Computed values

Within DFT (PBEsol), MgZn3O4 in I-42m (+1.2% biaxial strain in the (001) plane) is found to have a unit cell dimension a of 4.608 Å, a cell length c of 8.929 Å, a mass density of 4.981 g/cm3, a ⟨d_NN⟩ of 1.972 Å, a shortest Mg nearest-neighbour distance of 1.969 Å and a longest Mg–X distance (X = first-shell neighbor) of 1.969 Å.

Within TPSS, Pt5 Si6 in #15 (under 6 GPa) is found to have a mean density of states in a window of roughly ±0.4 eV centred on E_F of 0.317 states/eV per atom.

Within r2SCAN meta-GGA, Pb2HfSnO6 in I4mm is found to have a unit cell dimension a of 5.807 Å, a cell length c of 8.265 Å, a mass density of 9.625 g/cm3 and a ⟨d_NN⟩ of 2.144 Å.

Within HSE06@PBE, S5 Se1 Sn3 in #156 is found to have a calculated band gap of 1.44 eV.

A 2D sheet of Ca1 Cd1 Cl4 (uniaxial strain of -3% in the sheet plane, transverse to the shortest primitive vector) was studied in DFT (PBE), where its CBM depth below vacuum equals 3.98 eV.

Within DFT (PBE), Cr1 Mo2 N4 W1 in #156 (-1.5% (0001) biaxial strain) (remark: doubtful) is found to have a mean density of states in a window of roughly ±0.2 eV centred on E_F of 0.475 states/eV per atom, a strain-induced change in total energy of 10.36 meV per atom and an average in-plane stress (tensile positive) of -11.34 GPa.

Within DFT (PBEsol), Ca1 O6 Sr1 Ti2 in #121 (-1.6% (001) biaxial strain) is found to have a unit cell dimension a of 5.326 Å, a cell length c of 7.902 Å, a mass density of 4.732 g/cm3, a ⟨d_NN⟩ of 2.046 Å, a shortest O nearest-neighbour distance of 1.926 Å and a longest O–X distance (X = first-shell neighbor) of 1.976 Å.

Within PET-OMat-S (machine-learned potential), Co3NiB2 in Fmm2 (+1.5% uniaxial strain along [010]) is found to have a volume of 8.7 Å³ per atom.

hexagonal Na₃Bi in #194 was studied in HSEsol, where its calculated minimum direct energy gap equals 0.218 eV. In the lab, Na3Bi (P63/mmc) shows a band gap of 0.3 eV (film, 2 layers, 5 K, scanning tunnelling spectroscopy).

Within SevenNet-l3i5 (machine-learned potential), O2 Pb1 Te1 Ti1 in #99 is found to have an elastic modulus C44 of 11.88 GPa, a polycrystalline Poisson's ratio ν (Hill average) of 0.355, a longitudinal wave velocity of the polycrystalline aggregate of 3.745 km s⁻¹, a S-wave velocity of the polycrystalline material of 1.773 km s⁻¹ and a θ_D from the mean sound velocity of 218.6 K.

Mo1 S6 Sn2 in #148 (-1.5% [0001] uniaxial strain) was studied in DFT-LDA, where its calculated band gap equals 0.00 eV.

Ba1 Cd2 S3 in #65 (in the SrCd₂S₃ lattice) was studied in DFT (PBEsol), where its ⟨d_NN⟩ equals 2.582 Å and its average of the 8 shortest interatomic distances from the Ba site equals 3.201 Å.

Bi4 Ge1 Se8 Sn1 in #12 was studied in DFT-LDA (remark: doubtful: the gap is so narrow that the bands may be inverted), where its hole effective mass (harmonic mean over directions) equals 0.155 m0.

Ti1 W1 in #65 (+3.6% [001] uniaxial strain) was studied in DFT-LDA, where its mean density of states in a window of roughly ±0.2 eV centred on E_F equals 1.400 states/eV per atom, its average Fermi velocity equals 4.067 10⁵ m/s, its strain-induced change in total energy equals 10.18 meV per atom and its applied uniaxial stress (σ > 0 for tension) equals 6.426 GPa.

Within r2SCAN meta-GGA, NbW3O8 in Cmmm is found to have a mean density of states in a window of roughly ±0.4 eV centred on E_F of 0.311 states/eV per atom.

Cr1 Ge3 La1 in #194 (-3% biaxial strain in (0001), no Poisson relaxation) was studied in revPBE, where its mean density of states in a window of roughly ±0.2 eV centred on E_F equals 0.350 states/eV per atom, its degree of spin polarisation around E_F equals -64.98 % and its maximum local spin moment equals 1.301 μ_B. Experimentally, unstrained Cr1 Ge3 La1 (hexagonal BaNiO3-type, P63/mmc) has an ordered moment of 1.22 μB (for Cr, neutron diffraction).